| compound | space group | case | method | remark | result | lab value |
|---|---|---|---|---|---|---|
| trigonal Sn2PtS3Se3 | P3m1 | Ge_Sn (site 2 of 2), 1 in 8 | r2SCAN+D3(BJ) | - | length of lattice vector a 3.685 Å; lattice parameter c 17.45 Å; average bond length at the dopant site (6 nearest neighbors) 2.523 Å; volume change per atom -1.003 % | - |
| orthorhombic Rh6CuAl5 | Cmmm | - | DFT (PBEsol) | - | volume 13.0 Å³ per atom | - |
| orthorhombic HfZr2TiN2 | Amm2 | C_N (next to 2 Hf, 2 Ti and 2 Zr), 1 in 8 | vdW-DF | doubtful: it includes the strain energy of another functional's geometry | substitutional energy 1.79 eV | - |
| tetragonal In3GaP4 | P-4m2 | B_Ga, 1 in 4 | HSE06 hybrid DFT | - | substitutional energy 2.04 eV | - |
| orthorhombic Na5MoNO4 | Cmcm | - | HSE06 hybrid DFT | - | calculated largest energy gap near the Fermi level 4.161 eV; calculated energy of the lowest unoccupied state relative to the highest occupied state 4.161 eV | - |
| tetragonal Fe3RhCo2 | P4/mmm | (110) facet, 8.1 Å film | DFT (PBEsol) | - | surface energy γ 2.50 J/m² | - |
| AlB2-type BaGa2 | - | - | WC | - | volume 28.2 Å³ per atom | - |
| hexagonal Hf4CuGaC2 | P-6m2 | Ni_Cu, 1 in 4 | DFT (PBEsol) | - | substitutional energy -0.42 eV | - |
| ZrAu2 | I4/mmm | Cu substituting for Au, 1 in 18 | r2SCAN meta-GGA | - | length of lattice vector a 3.565 Å; lattice parameter c 8.778 Å; average bond length at the dopant site (10 nearest neighbors) 2.878 Å; volume change per atom -0.808 % | - |
| rhombohedral Cs2K2CdP2 | R-3m | - | DFT (PBEsol) | - | C13 9.38 GPa; C33 36.17 GPa; C44 4.68 GPa; Poisson's ratio (Voigt–Reuss–Hill average) 0.312; longitudinal sound speed in the polycrystalline material 2.812 km s⁻¹; vt (polycrystal) 1.469 km s⁻¹ | - |
| CaAl2O4 | P21/m | Pb substituting for Ca, 1 in 4 | evGW@r2SCAN | - | calculated largest energy gap near the Fermi level 6.566 eV; calculated energy of the lowest unoccupied state relative to the highest occupied state 6.566 eV | - |
| hexagonal RbCaCO3F | P-6m2 | (11-20) facet, 7.7 Å film | DFT (PBEsol) | - | electron affinity (EA) 1.66 eV | - |
| tetragonal Ir4Pt2AlCo5 | I4/mmm | - | DFT (PBEsol) | doubtful | calculated band gap Eg 0.00 eV | - |
| hexagonal VS (vanadium monosulfide) | P-6m2 | - | rVV10 | - | density of states within about 0.4 eV of the Fermi energy 0.731 states/eV per atom | - |
| rhombohedral MgZnGa4O8 | R3m | neutral V_O (next to 3 Ga and 1 Mg), 28-atom cell | r2SCAN meta-GGA | - | calculated largest energy gap near the Fermi level 2.074 eV; calculated energy of the lowest unoccupied state relative to the highest occupied state 2.074 eV | undoped MgZnGa4O8 (alloy, Fd-3m): band gap 4.75 eV (optical absorption) |
| cubic Pb2TiNbO6 | Fm-3m | Bi_Pb, 1 in 8 | DFT (PBEsol) | - | density of states within about 0.4 eV of the Fermi energy 0.342 states/eV per atom | - |
| monoclinic Hf3Ti2S2Se8 | C2/m | free-standing 2D crystal, 1 layer | rev-vdW-DF2 | - | ionization potential 5.70 eV | - |
| tetragonal MnFeNi2 | P4/mmm | neutral Mn_Fe, 32-atom cell, from the pure elements | SevenNet-l3i5 (machine-learned potential) | - | energy of formation 0.22 eV | - |
| monoclinic CaCoF5 | C2/c | - | DFT (PBEsol) | not the ground state | calculated energy of the lowest unoccupied state relative to the highest occupied state 0.244 eV | - |
| rhombohedral La2CoCuO6 | R-3 | (11-20) facet, 10.9 Å film | r2SCAN meta-GGA | doubtful | surface energy γ 1.00 J/m² | - |
| Ga4BP4Sb | - | (11-20) slab, about 8 Å thick (on the ordered crystal's own axes), with N for the outermost P | WC | - | ionization potential 4.63 eV | - |
| rhombohedral FeNi6 | R-3 | (10-11) facet, 4.1 Å film | r2SCAN+SOC | - | magnetic moment 1.10 Bohr magnetons per atom | - |
| rhombohedral Cr2C (dichromium carbide) | R-3m | (11-20) facet, 5.5 Å film | DFT (PBEsol) | - | surface energy γ 3.74 J/m² | - |
| tetragonal EuCuOSe | P4/nmm | (100) facet, 5.9 Å film | PET-OMat-S (machine-learned potential) | - | surface energy γ 0.62 J/m² | - |
| KRbTiBrCl5 | Imm2 | - | PET-OMat-S (machine-learned potential) | doubtful: the cell and its end members may not have kept one structure | energy of mixing ΔE_mix (reference states: Rb2TiBrCl5 and K2TiBrCl5, both in space group I4mm) 0.893 meV atom⁻¹ | - |
| MgYRh | Pnma | - | DFT (PBEsol) | - | density of states within about 0.4 eV of the Fermi energy 0.514 states/eV per atom | - |
| Sr2GaSbP | P21/m | - | DFT-LDA | doubtful: it includes the strain energy of another functional's geometry | ΔEf -0.88 eV per atom | - |
| Fe2Si | P-3m1 | - | r2SCAN meta-GGA | doubtful | length of lattice vector a 3.904 Å; lattice parameter c 4.822 Å | a = 4.052 Å (hexagonal) |
| orthorhombic BaPdAgSb2 | Cmme | Sn_Sb (4-fold site), 1 in 12 | HSE06 hybrid DFT | - | density of states within about 0.4 eV of the Fermi energy 0.316 states/eV per atom | - |
| ω-titanium | - | - | vdW-DF2 | - | density of states within about 0.4 eV of the Fermi energy 1.256 states/eV per atom | - |
| cubic Sc2Co6B | Fm-3m | neutral V_Co, 36-atom cell | r2SCAN meta-GGA | - | density of states within about 0.4 eV of the Fermi energy 0.816 states/eV per atom; maximum site-projected spin moment 1.198 μB | - |
| Ga2AlPAs2 | Imm2 | (010) surface, 5.9 Å film | HSE06 hybrid DFT | - | mean distance to the closest neighbouring atom 2.395 Å; film thickness t from the outermost nuclear positions 4.404 Å; shortest nearest-neighbor distance 2.374 Å | - |